Simulation summary

| Compound | Space group | Functional | Mean atomic volume [Å³/atom] | measured |
|---|---|---|---|---|
| NbGa3 | Pm-3m, #221 | r²SCAN | 15.9 | NbGa3 (I4/mmm): volume = 15.65 Å³/atom (293 K, diffraction) |